Simulation summary

Pb2Hg3Te5 (space group I-4m2), on the lattice of Cd2Hg3Te5 | r2SCAN (remark: without LO-TO splitting) | highest optical phonon frequency at Γ: 161 1/cm
Zr3S3Se2Te (space group R3) | rVV10 (remark: without LO-TO splitting) | highest optical phonon frequency at Γ: 289 1/cm
8H-ZnS (space group P6_3mc), under biaxial strain of -2.4% in the (10-10) plane | MACE-MPA-0 (machine-learned potential) (remark: without LO-TO splitting) | highest optical phonon frequency at Γ: 333 1/cm; vs observed: unstrained ZnS (F-43m): highest zone-centre phonon = 276.9 cm⁻¹ (inelastic neutron scattering at room temperature)
Cd3ZnSe4 (space group Amm2), +3.6% shear strain between [010] and [100] | PET-OMat-S (machine-learned potential) (remark: without LO-TO splitting) | highest optical phonon frequency at Γ: 183 1/cm